rVV10 run on monoclinic Cu₂Ge₂Se₂TeS (Pm) finished: formation energy per atom = -0.13 eV/atom
MACE-MPA-0 (machine-learned potential) run on tetragonal VBiLi₂O₆ (P4/m) finished: elastic modulus C44 = 43.36 GPa, Poisson's ratio (Voigt–Reuss–Hill average) = 0.288, longitudinal sound velocity vl (polycrystalline) = 6.101 km s⁻¹, transverse sound velocity vt of the polycrystalline aggregate = 3.329 km s⁻¹, Debye temperature from elastic wave velocities = 486.7 K
DFT (LDA) run on ScGa2AlN4 (Cm) (remark: doubtful: it includes the strain energy of another functional's geometry) finished: E − E(P4mm ordering) = -14.36 meV/atom
mBJ run on tetragonal TiSn₂SiO₈ (I-4m2) finished: hole effective mass mh* harmonically averaged over directions = 6.668 m_e
DFT-PBEsol run on GaAlInP3 (P1) finished: E − E(P3m1 order, 33% unlike pairs) = -10.03 meV/atom
DFT-PBEsol run on cubic iron palladium (Pm-3m) (remark: not the ground state) finished: magnetic moment = 1.69 μB/atom [expt.: FePd (alloy, Fm-3m): saturation moment per atom 1.685 μB (magnetic induction)]
DFT-r2SCAN run on Sr2HfRuO6 (I4/m), +2% biaxial strain in the (001) plane finished: magnetic moment = 0.20 μB/atom
PBE0@PBE run on orthorhombic ordered AlP₀.₂₅As₀.₇₅ (Amm2) finished: computed minimum direct band gap = 2.690 eV